crystal; space group; case; experiment; functional; mean atomic volume [Å3/atom]
CuPt-ordered GaAlAs2; -; [0001] axis strained uniaxially by +0.75%; -; GGA-PBE; 24
MoCu2Al; F-43m; -; -; SevenNet-0 (machine-learned potential); 14
KNbCl6; I-4m2; -; -; optB88-vdW; 29
Ga3Al2BN6; P3m1; -; -; GGA-PBE; 10
Ni6SiGe2; P-6; -; -; GGA-PBEsol; 11
TaNb; Cmmm; -; -; r²SCAN; 18
SrLa2Sn3O9; P-3m1; -; -; SevenNet-0 (machine-learned potential); 15
Te3MoO12; P4/mmm; -; -; r²SCAN; 13
PtPdGe2; Pmc2_1; -; -; GGA-PBE; 17
In3Br2I; P-6m2; -; -; GGA-PBEsol; 36
spinel CdIn2O4; -; biaxial ε_∥ = +0.8%, (001) plane; unstrained CdIn2O4 (Fd-3m): volume 13.75 Å³/atom (diffraction); GGA-PBE; 15
In3Ga2AlSb6; P3m1; 12% unlike-species pairs, P3m1 ordering; -; GGA-PBEsol; 32
CoNi3Si8; Pmmm; pressure: 15 GPa; -; GGA-PBEsol; 12
Ga2AlInO6; R3; -1% biaxial strain in the (0001) plane; -; PET-OMat-S (machine-learned potential); 10
Mo4S5Se3; P3m1; biaxial ε_∥ = -2%, (0001) plane; -; rev-vdW-DF2; 18
Al4Te2SeS; P3; -; -; PET-MAD-S 1.6+D3(BJ) (machine-learned potential); 27
HfV2W3; Cmmm; -; -; GGA-PBEsol; 16
Si2N2O; Cmc21; -; volume 11.76 Å³/atom (diffraction); GGA-PBEsol; 12
SnWO5; Amm2; -; -; SevenNet-0 (machine-learned potential); 15
LuScGa6N8; C2/m; -; -; r²SCAN; 10
Sn3Ge3Si2; P3m1; -0.5% biaxial strain in the (11-20) plane; -; SevenNet-0 (machine-learned potential); 27
SiO2; P1; +1% biaxial strain in the (001) plane; unstrained SiO2 (P1): volume 14.74 Å³/atom (diffraction); Vashishta (force field); 17
Ti3Ir3GeSi2; P-62m; pressure: 12 GPa; -; SevenNet-l3i5 (machine-learned potential); 14
Zn7S4Se3; R3m; biaxial ε_∥ = +1.6%, (0001) plane; -; Stillinger-Weber (force field); 22
KMnHf2F11; P-1; -; -; PBE+U; 16
AlBN2; P3m1; pressure: 8 GPa; -; PET-OMat-S+D3(BJ) (machine-learned potential); 8
Ga7Te10; R32; [1-100] axis strained uniaxially by +1.2%; unstrained Ga7Te10 (R32): volume 31.10 Å³/atom (diffraction); MACE-MPA-0 (machine-learned potential); 34
Cd2Zn3Se2Te3; Cm; -; -; Stillinger-Weber (force field); 28
LaYRh6Ga4; P6/mmm; -; -; PET-OMat-S (machine-learned potential); 18
W2Mo5N7; P-6m2; biaxial ε_∥ = +3%, (0001) plane; -; GGA-PBEsol; 10
AlB2-type ScB2; P6/mmm; -; volume 10.08 Å³/atom (diffraction); r²SCAN; 10
Mg4SeTe3; P3m1; biaxial ε_∥ = -1.5%, (0001) plane; -; PW91; 32